Computed values

Formula & Space group & System & Functional & Remark & Result & experiment \\
\hline
hexagonal Mn3YSi2 & P6/mmm & - & r2SCAN + spin-orbit coupling & - & Y orbital moment for magnetization along the c axis -0.001 μ_B; Mn orbital moment for magnetization along the c axis 0.012 μ_B; orbital magnetic moment of yttrium with spins along [210] -0.003 μ_B; orbital magnetic moment of manganese with spins along [210] 0.013 μ_B & - \\
orthorhombic Co3Y2Si5 & Ibam & - & r2SCAN + spin-orbit coupling & - & μ₀M_spin 0.05 T & - \\
tetragonal CoMn2Ti3 & P4/mmm & - & r2SCAN + spin-orbit coupling & - & magnetic anisotropy constant K -0.24 MJ/m³; magnetic anisotropy energy (MAE) -0.039 meV per magnetic atom & - \\
tetragonal NiCu2SbS4 & I-42m & - & r2SCAN + spin-orbit coupling & - & magnetic anisotropy constant K -0.18 MJ/m³; magnetic anisotropy energy (MAE) -0.17 meV per magnetic atom & - \\
tetragonal Ir2NiMo & I4/mmm & Mössbauer hyperfine parameters of 193Ir & DFT-r2SCAN & - & QS(Ir) 0.58 mm/s; electric field gradient Vzz at Ir 3.76 ×10²¹ V/m²; (Vxx − Vyy)/Vzz at the Ir site 0.00 & - \\
tetragonal Na4SbO5 & I4 & - & r2SCAN shifted to the HSE06 gap & - & α_dir(589 nm) 7.0 per μm & - \\
monoclinic CoHf2Ge2 & C2/m & - & DFT-r2SCAN & - & elastic stiffness constant C46 4.1 GPa & - \\
cubic Al2IrTi3C & Fd-3m & Mössbauer hyperfine parameters of 193Ir & DFT-r2SCAN & - & QS(Ir) 2.32 mm/s; electric field gradient Vzz at Ir 15.1 ×10²¹ V/m²; (Vxx − Vyy)/Vzz at the Ir site 0.00 & - \\
rhombohedral ScCuO2 & - & - & GW (G₀W₀@r2SCAN) & - & calculated band gap 3.84 eV & optical gap = 3.88 eV (3-layer polytype, powder, UV-vis absorption spectra) \\
trigonal MnNiCa2O6 & P312 & - & r2SCAN + spin-orbit coupling & - & orbital magnetic moment of manganese with spins along [1 −1 0] -0.014 μ_B & - \\
beta-Mo2HfO8 & C2/c & Al_Hf, in the growth regime where the defect forms most readily & r2SCAN with HSE06 band edges & - & formation energy ΔEf with the Fermi level at the center of the bandgap 2.71 eV & - \\
hexagonal Zn3Co2Hf3 & P-62m & - & r2SCAN + spin-orbit coupling & - & magnetic anisotropy constant K -0.64 MJ/m³; magnetic anisotropy energy (MAE) -0.26 meV per magnetic atom & - \\
trigonal Y3C2 & P-3m1 & - & r2SCAN+rVV10 & - & total magnetic moment per atom 0.00 Bohr magnetons per atom & - \\
tetragonal BeGeAs2 & I-42d & Ge_i, in the growth regime where the defect forms most readily & r2SCAN with HSE06 band edges & - & charge-state +4 formation energy (EF at the VB maximum) 4.05 eV; charge-state +3 formation energy (EF at the VB maximum) 3.62 eV; charge-state +2 formation energy (EF at the VB maximum) 3.05 eV & - \\
Ba4AuAsO & Cmcm & - & r2SCAN+rVV10 & - & electric field gradient Vzz at Au 35.9 ×10²¹ V/m²; (Vxx − Vyy)/Vzz at the Au site 0.13; size of the Au NMR quadrupolar coupling CQ 474 MHz; highest Au NQR frequency 238 MHz & - \\
rhombohedral AlAu6Sr2Si & R-3m & - & DFT-r2SCAN & - & size of the Au NMR quadrupolar coupling CQ 274 MHz; highest Au NQR frequency 141 MHz & - \\
tetragonal In5Co & I4/mcm & - & DFT-r2SCAN & - & energy above the convex hull 65 meV/atom & - \\
trigonal MnTlAs3S6 & P31c & - & DFT-r2SCAN & - & √⟨u_c²⟩ of Tl at 298 K 0.167 Å; rms displacement of Tl perpendicular to c at 298 K 0.205 Å; √⟨u_c²⟩ of Mn at 298 K 0.114 Å; rms displacement of Mn perpendicular to c at 298 K 0.146 Å; √⟨u_c²⟩ of As at 298 K 0.123 Å; rms displacement of As perpendicular to c at 298 K 0.148 Å & - \\
monoclinic FeMgP4O12 & C2/c & T = 600 K & r2SCAN+U & - & four-phonon share of heat-carrying phonon scattering in per cent 29; percentage contribution of tunneling to thermal conductivity 41 & - \\
Ca3Ti2O7 & Cmc21 & Ni on Ti's site, in the growth that favours it most & r2SCAN with HSE06 band edges & - & charge-state +3 formation energy (EF at the VB maximum) -0.94 eV; charge-state +2 formation energy (EF at the VB maximum) -0.70 eV; charge-state 0 formation energy (EF at the VB maximum) 0.50 eV & - \\
orthorhombic CoFe2B2 & Immm & - & r2SCAN + spin-orbit coupling & - & Fe orbital magnetic moment (spin quantization axis along b) 0.039 μ_B; B orbital magnetic moment (spin quantization axis along b) -0.002 μ_B; μ_orb of Fe (spins ∥ a) 0.046 μ_B; μ_orb of B (spins ∥ a) -0.001 μ_B & - \\
rhombohedral BiYO3 & R3c & F_O, in the growth regime where the defect forms most readily & r2SCAN with HSE06 band edges & further charges may be stable & formation energy ΔEf with the Fermi level at the center of the bandgap 0.33 eV & - \\
orthorhombic MgP2 & Cmce & - & HSE06 + spin-orbit coupling & - & Seebeck coefficient Sa of the undoped material at 600 K -508 μV K⁻¹; Seebeck coefficient along b at zero doping and T = 600 K -488 μV K⁻¹; undoped c-axis Seebeck coefficient at 600 K -715 μV K⁻¹ & - \\
tetragonal AuIr2Zr2 & P4/mbm & Mössbauer hyperfine parameters of 193Ir & DFT-r2SCAN & - & QS(Ir) 2.08 mm/s; electric field gradient Vzz at Ir 13.4 ×10²¹ V/m²; (Vxx − Vyy)/Vzz at the Ir site 0.24 & - \\
tetragonal SnAuAg2Se4 & I-42m & Mössbauer hyperfine parameters of 197Au & r2SCAN+rVV10 & - & QS(Au) 0.66 mm/s; electric field gradient Vzz at Au 6.21 ×10²¹ V/m²; (Vxx − Vyy)/Vzz at the Au site 0.00 & - \\
trigonal CrCu2K3Cl9 & P-3m1 & - & DFT-HSE06 & - & maximum magnitude of the atomic-sphere moment μ(Cr) 2.92 μ_B; maximum magnitude of the atomic-sphere moment μ(Cu) 0.34 μ_B; maximum magnitude of the atomic-sphere moment μ(Cl) 0.13 μ_B & - \\
tetragonal Pt2MnZr & I4/mmm & - & r2SCAN + spin-orbit coupling & - & Zr orbital moment for magnetization along the c axis -0.027 μ_B; Mn orbital moment for magnetization along the c axis 0.017 μ_B; μ_orb of Zr (spins ∥ a) 0.002 μ_B; μ_orb of Mn (spins ∥ a) 0.008 μ_B & - \\
Zr60B25N15 glass & - & - & DFT-r2SCAN & a learned potential made the glass; the density missed its lab check & mean coordination by solid-angle shells 10.673; mean bond length by solid-angle shells 2.817 Å & - \\
Al2CrO5 & C2/c & - & r2SCAN + spin-orbit coupling & - & magnetic anisotropy constant K 0.27 MJ/m³; magnetic anisotropy energy (MAE) 0.12 meV per magnetic atom; μ₀H_a 2.1 T; magnetic hardness parameter √(K/(μ₀M_s²)) 1.80; upper limit of the energy product 21 kJ/m³ & - \\
TiY on a-SiO2 & - & - & DFT-r2SCAN & a learned potential made the glass; the effective work function missed its lab check & unrelaxed work of separation 2.524 J m-2 & - \\
tetragonal Al7ZnLa2 & P4mm & - & DFT-r2SCAN & - & average QTAIM charge of Zn -1.71 e & - \\
cubic SnPdV6 & Pm-3 & - & r2SCAN + spin-orbit coupling & - & orbital magnetic moment of vanadium with spins along [1 −1 −1] -0.017 μ_B & - \\